SnGe2Se3 (space group Cm) / DFT-PBEsol / shortest center-to-vertex distance in the Ge coordination polyhedron 2.628 Å / first-shell Ge bond distance (max.) 3.148 Å
Al2Se2Te (space group R-3m, rhombohedral) / r2SCAN+D3(BJ) / cell volume per atom 23.2 Å^3/atom
GeSi2N4 (space group Pm), at 6 GPa / HSE06@PBE / computed E_g^dir 5.650 eV
cubic calcium titanate / DFT-PBE / electron effective mass 0.56 m0
alpha-SnSe (space group Pnma), +1.5% uniaxial strain along [100] / rev-vdW-DF2 / cell volume per atom 27.5 Å^3/atom; vs expt.: unstrained SnSe (Fm-3m): volume = 27.27 Å³/atom (diffraction)
CoPt2Si6 (space group I4/mmm, tetragonal), +4.5% shear, axes [100] and [001] / SevenNet-l3i5 (machine-learned potential) / strain energy 3.106 meV per atom / τ 1.499 GPa
CePbSc2O6 (space group R32, rhombohedral) / DFT-PBE / hole eff. mass (directional harmonic avg.) 2.962 m0
CdHgPBr (space group Pmm2, orthorhombic), external pressure of 8 GPa / DFT-PBEsol / first-shell Cd bond distance (max.) 2.652 Å / volumetric strain -17.24 %